Calculated properties

compound  symmetry  system  method  remark  result  observed
InGa3P4  P3m1, No. 156  -  PBEsol+D3(BJ)  -  volume per atom 21 Å³ per atom  -
MgPb2S2Se  I4mm, No. 107  -  PET-OMAD-S (machine-learned potential)  -  volume per atom 24 Å³ per atom  -
MgHg3STe3  R3m  -  r²SCAN  -  computed bandgap 0.0 eV  -
Au8In2SnPbSb4  Cmmm, No. 65  +1.5% shear strain between [100] and [010]  r2SCAN+SOC  -  density of states N(E) averaged over approximately E_F ± 0.4 eV 0.412 states/eV per atom  -
Pb2FeBiO6  Fm-3m, No. 225  -  r²SCAN  -  density of states N(E) averaged over approximately E_F ± 0.2 eV 0.069 states/eV per atom; degree of spin polarisation around E_F 45.07 %  -
Nb2In  I4/mmm, No. 139  -  r²SCAN  -  length of lattice vector a 3.499 Å; c-axis length 9.488 Å; mass density 8.597 g/cm^3; mean NN distance 2.873 Å  -
TiWNiAl5  P2, No. 3  +3% uniaxial strain along [010]  rSCAN  -  density of states N(E) averaged over approximately E_F ± 0.2 eV 0.603 states/eV per atom  -
CrPd2  P21/m  -1.2% biaxial strain in the (001) plane  PBEsol  -  maximum first-shell bond length around palladium 2.770 Å; strain perpendicular to the (001) plane 1.424 %  -
Lu6TeO12  R-3  -  r²SCAN  -  Θ_D (elastic) 414.5 K  -
Ca7Sb3O2  I4/mmm  on the lattice of Ca7Bi3O2  MS-PBEl  -  density of states N(E) averaged over approximately E_F ± 0.4 eV 0.387 states/eV per atom  -
MnNi5Ga2  I4/mmm  -  MACE-MPA-0 (machine-learned potential)  not the ground state  ΔE_f -0.2 eV/atom  -
NbCo4Pt  F-43m, No. 216  -  r²SCAN  doubtful; without LO-TO splitting  maximum zone-center phonon frequency (no LO-TO splitting) 346 1/cm  -
SrAg2Si2  I4/mmm, No. 139  +2% biaxial strain in the (001) plane  PET-OMAD-S (machine-learned potential)  -  volume per atom 20 Å³ per atom  unstrained SrAg2Si2 (I4/mmm): volume = 20.11 Å³/atom (diffraction)
K3Na2Br5  I4/mmm, No. 139  on the lattice of K3In2Br5  evGW@r2SCAN  -  computed bandgap 7.2 eV  -
TiCrIrZn  F-43m, No. 216  -  optB88-vdW  -  density of states N(E) averaged over approximately E_F ± 0.2 eV 0.254 states/eV per atom; mean magnitude of the group velocity on the Fermi surface 2.278 10⁵ m/s; degree of spin polarisation around E_F -67.53 %; maximum local spin moment 2.782 Bohr magnetons  -
GaBAs2  P-4m2, No. 115  -  MACE-MPA-0 (machine-learned potential)  -  volume per atom 19 Å³ per atom  -
AgMnSnSe4  Imma, No. 74  -  AM05  -  density of states N(E) averaged over approximately E_F ± 0.4 eV 0.381 states/eV per atom; degree of spin polarisation around E_F -14.33 %; maximum local spin moment 2.916 Bohr magnetons  -
BaLi4Sb2  R-3m, No. 166  -  r²SCAN  -  conduction-band effective mass 0.39 m_0  -
Ca5Au4Mg  P4/mmm, No. 123  +1.2% uniaxial strain along [001]  SOGGA  -  density of states N(E) averaged over approximately E_F ± 0.2 eV 0.660 states/eV per atom; strain energy per atom 0.384 meV atom⁻¹; uniaxial tensile stress (negative in compression) 0.386 GPa  -
Zn2Hg2SSe3  R3m, No. 160  -  PBEsol  -  compression modulus 59 GPa  -
RbMnP  P4/nmm  -  rev-vdW-DF2+SOC  doubtful: the result may owe much to the strain of another method's geometry  density of states N(E) averaged over approximately E_F ± 0.2 eV 0.528 states/eV per atom; maximum local spin moment 2.695 Bohr magnetons  ordered moment = 3.87 μB (powder, for Mn, 12.5 K, neutron diffraction)
NbMoCdC  P-3m1, No. 164  -  MS0  -  volume per atom 15 Å³ per atom  -
SbGaCl6  R-3  -  PBEsol  doubtful  orientationally averaged effective hole mass (harmonic average) 1.543 m_0  -
spinel magnesium cobaltite  -  -  r²SCAN  -  volume per atom 9 Å³ per atom  -
SrCaN4  C2, No. 5  at 6 GPa  optB88-vdW  -  density of states N(E) averaged over approximately E_F ± 0.2 eV 0.420 states/eV per atom  -
Pb3ZnTaNbO9  P3m1  -  PBEsol  -  volume per atom 13 Å³ per atom  -
ScPt6Ag  P4/mmm, No. 123  +0.8% biaxial strain in the (001) plane  r2SCAN+SOC  -  density of states N(E) averaged over approximately E_F ± 0.2 eV 0.943 states/eV per atom; strain energy per atom 1.621 meV atom⁻¹; mean in-plane stress σ_∥ (positive = tensile) 1.997 GPa  -
BiN9  R-3, No. 148  -  HSE06+D3  -  conduction-band effective mass 1.50 m_0  -
LiMnSbO  Pmma, No. 51  on the lattice of LiMnAsO  HSE06  -  maximum local spin moment 3.339 Bohr magnetons  -
AgPSe  Pnma, No. 62  -1.6% biaxial strain in the (001) plane  r²SCAN  -  volume per atom 22 Å³ per atom  -
La2Co2SiGeP2  P21/m  no spin  r²SCAN  -  density of states N(E) averaged over approximately E_F ± 0.4 eV 0.565 states/eV per atom; E − E(FM start) 49.94 meV per Co atom  -
Pd5Au  Cmmm, No. 65  -  MACE-MPA-0 (machine-learned potential)  -  lowest zone-centre optic mode frequency (negative when imaginary) 99.33 1/cm  -